Compound, Space group, Method, Remark, Volume per atom [Å³ per atom], expt.
ordered Ba2IrAl0.25Ga0.75, "R3m, no. 160", HSE12s, -, 37.5, -
InAsS3Se, "P1, no. 1", r2SCAN, -, 27.3, -
Hf2TaMoNb2, "Imma, no. 74", PBEsol, -, 18.3, -
Rh2NiPtGe2, P-4m2, r2SCAN, -, 15.1, -
Ti2BN, Cmcm, PBEsol, -, 9.9, -
TiMoGe4, F222, PET-OMAD-S (machine-learned potential), -, 15.1, -
lutetium phosphate (LuPO4), "P4/nbm, no. 125", r2SCAN+rVV10, -, 10.3, "LuPO4 (I41/amd): volume = 11.44 Å³/atom (298 K, diffraction)"
Cd3Hg3S4Se2, "P1, no. 1", PET-OMat-S (machine-learned potential), -, 27.8, -
Au8ZnAl2, "P-1, no. 2", PET-OMAD-S (machine-learned potential), -, 16.6, -
ordered In0.8Al0.2As0.6Sb0.4, "R3m, no. 160", PBEsol, -, 29.6, -
Bi3TeSe3, "P21/m, no. 11", r2SCAN, -, 33.0, -
TaNb2, "I4/mmm, no. 139", r2SCAN, -, 18.0, -
TiTaNb3C4, "Cm, no. 8", PET-OMat-S (machine-learned potential), -, 12.4, -
TaIr2Cu, I4/mmm, r2SCAN, -, 14.4, -
half-Heusler HfRhAs, -, PBEsol, -, 18.1, -
TiNbRuAl5, "P4/mmm, no. 123", optB88-vdW, -, 15.7, -
ordered Mg0.2Cd0.4Zn0.4S, "Cm, no. 8", r2SCAN+D4, -, 22.1, -
BaSrTi2O6, Imm2, rigid-ion Morse (force field), doubtful, 12.5, -
SrPd2As2P2, "Immm, no. 71", r2SCAN, -, 21.3, -
Zr2Nb2C3, C2/m, PBEsol, -, 13.5, -
Zr2V3Ir, P63/mmc, r2SCAN, -, 16.5, -
Pd8CuAuIn6, "I4/mmm, no. 139", PBEsol, -, 16.4, -
Ti7Ni3, "P63mc, no. 186", PBEsol, -, 14.8, -
CoNi3Au2Cu2N2, "Fmmm, no. 69", r2SCAN, -, 11.3, -